SnSi5C6 in P3m1, +1.5% biaxial strain in the (0001) plane / PBE+D3 / harmonic mean of the directional hole effective masses: 0.629 m₀
In2GaAlP4 in P-4m2, +1% biaxial strain in the (001) plane, other dimensions held / DFT-PBEsol / electron effective mass m*: 0.11 m₀
CaSn2ZnO4 in I4mm, (001) in-plane biaxial strain of +2% / PBE+D3(BJ) / volume per atom: 17.7 Å^3/atom
Heusler Ni2MnSn in Fm-3m / WC / net magnetization: 1.01 μ_B/atom; vs experiment: saturation moment per atom = 1.012 μB (saturation magnetisation)
Mg4CdS5 in I-4m2 / vdW-DF-C09 / formation energy: -1.46 eV per atom
BaCaCd2Si2 in Pmm2 / DFT-PBEsol / calculated density: 4.792 g/cm³ / average nearest-neighbor distance ⟨d_NN⟩: 2.831 angstrom / lattice constant a: 4.457 angstrom
TaMoN2 in Imm2 / SCAN / volume per atom: 10.4 Å^3/atom
alpha-Sn in Fd-3m / optB86b-vdW (remark: without LO-TO splitting) / highest-frequency Γ mode without LO–TO splitting: 180 cm^-1; vs experiment: Sn (alpha (diamond cubic), Fd-3m): highest zone-centre phonon = 196.7 cm⁻¹ (film, 300 K, Raman mapping)
MgCdIn4S8 in F-43m, on the lattice of MgCdIn4Se8 / DFT-PBE (remark: doubtful) / harmonic mean of the directional hole effective masses: 1.339 m₀
Al3PAs2 in C2221 / DFT (LDA) (remark: doubtful: it includes the strain energy of another functional's geometry) / formation energy: -0.50 eV per atom
MgCd2ZnO4 in R3m / DFT-r2SCAN / electron effective mass m*: 0.17 m₀
AgCuAl3 in P2/m, uniaxial strain ∥ [100]: +1% / PET-OMat-S (machine-learned potential) / volume per atom: 16.6 Å^3/atom
Bi in Fm-3m / DFT-PBE (remark: doubtful) / volume per atom: 31.7 Å^3/atom; vs experiment: Bi (R-3m): volume = 35.39 Å³/atom (diffraction)
GeSiO4 in Fmmm / DFT (LDA) / theoretical bandgap: 3.74 eV
SrCaO2 in P4/mmm / DFT-PBE / volume per atom: 15.9 Å^3/atom
Y6ScGaN8 in C2/m / DFT-PBEsol (remark: doubtful: the gap is so narrow that the bands may be inverted) / harmonic mean of the directional hole effective masses: 0.413 m₀
CrVO2S2 in Cmmm / DFT (LDA) / average DOS within approximately ±0.2 eV of the Fermi level: 0.477 states/eV per atom / spin polarisation in the vicinity of the Fermi level: 50.02 % / largest on-site spin moment: 2.390 μB
NiRu in P4/mmm, on the lattice of NiCu / revPBE / average DOS within approximately ±0.2 eV of the Fermi level: 1.263 states/eV per atom / mean Fermi velocity ⟨v_F⟩: 3.969 10⁵ m/s / largest on-site spin moment: 0.000 μB
Mn2TeSe in R-3m / DFT-PBEsol / largest on-site spin moment: 3.991 μB
TaVSi2 in R-3m / MACE-MPA-0 (machine-learned potential) / G_H: 64.75 GPa / Young's modulus (Voigt–Reuss–Hill average): 165.0 GPa / elastic tensor component C11: 219.1 GPa / elastic tensor component C12: 48.33 GPa / elastic tensor component C13: 102.6 GPa / elastic tensor component C33: 150.3 GPa
Nb in Im-3m / DFT-PBE / average DOS within approximately ±0.2 eV of the Fermi level: 1.480 states/eV per atom / mean Fermi velocity ⟨v_F⟩: 5.731 10⁵ m/s
Sn2Ge2SeTe3 in Cm, uniaxial strain ∥ [001]: +0.8% / PET-OMat-S (machine-learned potential) / strain energy: 0.153 meV atom⁻¹ / stress along the uniaxial loading direction (positive for tension): 0.209 GPa
MnNiAs2O6 in C2/c / DFT-r2SCAN / net magnetization: 0.50 μ_B/atom
NbMo5N6 in C2/m, uniaxial strain ∥ [001]: -3% / DFT-PBEsol / volume per atom: 9.8 Å^3/atom